Measurements on LaBr3 (P63/m) find a volume of 30.98 Å³/atom (diffraction). When hexagonal LaBr3 (P6_3/m, No. 176) is calculated with DFT-PBE, the volume is 32.3 Å³/atom.
Experimentally, ZrN (Fm-3m) has a volume of 11.99 Å³/atom (diffraction). We ran AM05 on rock-salt ZrN (Fm-3m, No. 225) and found that its volume is 11.8 Å³/atom.
When BiSeBr (Pnma, No. 62) is calculated with PBE+D3 (remark: doubtful: it relaxed to a cell whose proportions differ from the given one's by over 8%), the volume is 30.7 Å³/atom.
We ran PET-OMat-S (machine-learned potential) on Na4Fe3ZnAs4 (Pmm2) (+0.5% uniaxial strain along [100]) and found that its volume is 18.9 Å³/atom.
We ran DFT-r2SCAN on Ta3MoO6 (R3) and found that its volume is 11.3 Å³/atom.
When AgCu3Au2Sn2 (Amm2, No. 38) is calculated with DFT-PBEsol, the volume is 16.4 Å³/atom.
Measurements on LaNi2P2 (I4/mmm) find a volume of 15.47 Å³/atom (diffraction). We ran DFT-PBE on LaNi2P2 (I4/mmm, No. 139) and found that its volume is 15.5 Å³/atom.
We ran DFT-r2SCAN on CdZnO2 (P-6m2) and found that its volume is 13.5 Å³/atom.
We ran PET-MAD-S 1.6 (machine-learned potential) on ordered CoGa0.5Al0.5 (P4/mmm, No. 123) (+1% biaxial strain in the (110) plane) and found that its volume is 11.5 Å³/atom.
When GaAlAsSb (P3m1, No. 156) is calculated with DFT-PBE, the volume is 26.7 Å³/atom.
Experiment gives unstrained H4NF (P63mc) a volume of 10.17 Å³/atom (diffraction). We ran DFT-r2SCAN on H4NF phase I (+0.5% biaxial strain in the (0001) plane) and found that its volume is 10.2 Å³/atom.
When LuTaO4 (P2/c) is measured, the volume is 11.92 Å³/atom (diffraction). When LuTaO4 (P-4m2, No. 115) is calculated with SevenNet-l3i5 (machine-learned potential), the volume is 11.2 Å³/atom.